Simulation summary

PET-MAD-S 1.6+D3(BJ) (machine-learned potential) run on Hf2S4BrCl3 (space group P1) finished: average volume per atom = 24.0 Å³ per atom
rVV10 run on VS2 (space group R3m) (remark: without LO-TO splitting) finished: highest optical phonon frequency at Γ = 391 1/cm [experiment: VS2 (P-3m1): highest zone-centre phonon = 390 cm⁻¹ (powder, 5 K, far-infrared absorption in a CsI pellet)]
HISS run on orthorhombic Li3SbSe2Te2 (space group Cmm2, no. 35) finished: calculated minimum vertical band gap = 2.352 eV, arithmetic mean of the Voigt and Reuss shear moduli = 4.41 GPa, VRH Young's modulus = 11.00 GPa, ν (Hill average) = 0.246, polycrystalline P-wave velocity = 2.014 km/s, shear sound speed (polycrystalline) = 1.168 km/s
r²SCANh run on tetragonal ordered Sc0.5Al0.5N (space group P-4m2, no. 115), 2 GPa finished: average volume per atom = 12.2 Å³ per atom
r²SCAN run on tetragonal Cu2WTi5 (space group I4/mmm, no. 139) finished: density of states N(E) averaged over approximately E_F ± 0.2 eV = 1.236 states/eV per atom
mBJ run on Al5P4As (space group I-4), at 1 GPa finished: calculated minimum vertical band gap = 2.700 eV
r²SCAN run on tetragonal TiPbO3 finished: average volume per atom = 13.0 Å³ per atom [experiment: volume = 12.67 Å³/atom (158 K, diffraction)]
rSCAN run on rhombohedral SnCdPb2S4 (space group R-3m, no. 166) (remark: doubtful: it includes the strain energy of another functional's geometry) finished: E_form = -0.60 eV per atom
r²SCAN run on tetragonal CuAgTiHf (space group P4mm, no. 99) finished: average volume per atom = 16.8 Å³ per atom
r²SCAN+SOC run on tetra-auricupride (CuAu), uniaxially strained by -2% along [100] finished: calculated band-gap energy = 0.00 eV
PET-OMAD-S (machine-learned potential) run on RuAl2 (space group Fddd), at 8 GPa finished: arithmetic mean of the Voigt and Reuss shear moduli = 108.0 GPa, VRH Young's modulus = 274.4 GPa, ν (Hill average) = 0.270, polycrystalline P-wave velocity = 7.232 km/s, shear sound speed (polycrystalline) = 4.060 km/s, Debye temperature from elastic constants = 570.7 K [experiment: RuAl2 (orthorhombic TiSi2 type, Fddd) at ambient pressure: Debye temperature = 520 K (ceramic, from elastic constants, ultrasonic pulse echo)]
r²SCAN+D3(BJ) run on rhombohedral AsSeBr (space group R3m, no. 160), lattice fixed to that of SbSeBr finished: calculated minimum vertical band gap = 1.354 eV
PBEsol run on cubic SnAg2H6 (space group Fm-3m, no. 225) finished: average volume per atom = 10.1 Å³ per atom
DD-r²SCANH run on monoclinic NbOCl2Br (space group C2/m, no. 12), 8 GPa finished: calculated minimum vertical band gap = 3.307 eV
PBEsol run on rhombohedral AlMgPSe (space group R3m, no. 160) finished: C13 = 38.18 GPa, C33 = 121.9 GPa, C44 = 19.36 GPa, ν (Hill average) = 0.319, polycrystalline P-wave velocity = 5.865 km/s, shear sound speed (polycrystalline) = 3.023 km/s
PET-OMat-S (machine-learned potential) run on AgCuHgGeTe4 (space group I-4) finished: arithmetic mean of the Voigt and Reuss shear moduli = 15.96 GPa, VRH Young's modulus = 42.47 GPa, C11 = 55.88 GPa, C12 = 35.82 GPa, C13 = 35.34 GPa, C33 = 52.33 GPa
PBEsol run on L10 IrTa (remark: without LO-TO splitting) finished: highest optical phonon frequency at Γ = 179 1/cm
GAM run on SrCa2NAs (space group P4/mmm) finished: arithmetic mean of the Voigt and Reuss shear moduli = 41.44 GPa, VRH Young's modulus = 96.64 GPa, C11 = 109.9 GPa, C12 = 23.61 GPa, C13 = 17.07 GPa, C33 = 99.73 GPa
HSE06 run on orthorhombic MgCN2 (space group Pnma, no. 62) (remark: doubtful: it includes the strain energy of another functional's geometry) finished: E_form = -0.61 eV per atom [experiment: MgCN2 (R-3m): formation enthalpy = -60.3 kcal/mol (298 K)]
PBEsol run on monoclinic Pd2ScMg2 (space group C2/m, no. 12) finished: lattice parameter along the a axis = 7.856 angstrom, lattice constant b = 4.547 angstrom, lattice constant c = 5.484 angstrom, density ρ = 5.895 g/cc, mean nearest-neighbour (NN) spacing = 2.736 angstrom, lattice parameter β (conventional cell) = 118.2 deg
MACE-MPA-0 (machine-learned potential) run on tetragonal Nb2ScLuO8 (space group I-4m2, no. 119) finished: average volume per atom = 13.9 Å³ per atom
PET-MAD-S 1.6 (machine-learned potential) run on tetragonal PbZnAuCuSe4 (space group I-4, no. 82) finished: average volume per atom = 25.5 Å³ per atom
PET-MAD-S 1.6 (machine-learned potential) run on cubic KPN2 (space group Fd-3m, no. 227) (remark: without LO-TO splitting) finished: highest optical phonon frequency at Γ = 1324 1/cm
PBEsol run on tetragonal CaH2 (space group P4_2/mnm, no. 136) finished: average volume per atom = 15.2 Å³ per atom [experiment: CaH2 (Pnma): volume = 12.25 Å³/atom (150 K, diffraction)]
PET-OMat-S (machine-learned potential) run on trigonal La2Ag2SiAl (space group P3m1, no. 156) finished: softest optical mode frequency at q = 0 (negative if unstable) = 46.44 1/cm
TPSS run on MgCdO2 (space group I-42d) finished: calculated band-gap energy = 1.26 eV
PET-MAD-S 1.6+D3(BJ) (machine-learned potential) run on Ba2Ag2SeTeH2 (space group P4mm), on the lattice of Ba2Ag2SeTeF2 (remark: without LO-TO splitting) finished: highest optical phonon frequency at Γ = 819 1/cm
MACE-MPA-0 (machine-learned potential) run on BaY2O2 (space group I4/mmm) finished: arithmetic mean of the Voigt and Reuss shear moduli = 14.09 GPa, VRH Young's modulus = 36.88 GPa, C11 = 65.98 GPa, C12 = 17.34 GPa, C13 = 19.65 GPa, C33 = 46.57 GPa
PET-OMat-S+D3(BJ) (machine-learned potential) run on orthorhombic Pb2RbCsCl6 (space group Pmn2_1, no. 31) finished: average volume per atom = 32.1 Å³ per atom
PBEsol run on monoclinic ZnCdCaO3 (space group P2_1/m, no. 11) finished: calculated band-gap energy = 1.38 eV
PBEsol run on rhombohedral Zn2Pb2SSe3 (space group R3m, no. 160) finished: E_form = -0.46 eV per atom
PBEsol run on ilmenite-type CaPbO3 (space group R-3) finished: C33 = 141.3 GPa, C44 = 46.67 GPa, ν (Hill average) = 0.321, polycrystalline P-wave velocity = 5.050 km/s, shear sound speed (polycrystalline) = 2.595 km/s, Debye temperature from elastic constants = 355.9 K